Calculated properties

DFT-LDA predicts that Sn2PbSi5 (space group Cm) has a computed band gap of 0.00 eV. evGW@r²SCAN predicts that ScCd3AlO6 (space group R3m) (at 16 GPa) has a computed band gap of 2.45 eV. HSE06 hybrid DFT gives magnetite (Fe3O4) (+1.5% uniaxial strain along [001]) a computed band gap of 0.00 eV. r²SCAN+rVV10 gives Mg2Zn4Se3Te3 (space group P3m1) a computed band gap of 1.12 eV. HSE06 hybrid DFT predicts that AgNb3O8 (space group C2/c) has a computed band gap of 3.24 eV. r2SCAN meta-GGA predicts that LaPdGe2Si (space group I4mm) (-1% biaxial strain in the (100) plane) has a computed band gap of 0.00 eV. HSE06 hybrid DFT gives EuPtAgGe2 (space group I-4m2) (remark: not the ground state) a computed band gap of 0.00 eV. Experimentally, AgCuZnSnSe4 (alloy, I-4) has a band gap of 1.12 eV (film). HSE06 hybrid DFT predicts that AgCuZnSnSe4 (space group I-4) has a computed band gap of 0.86 eV.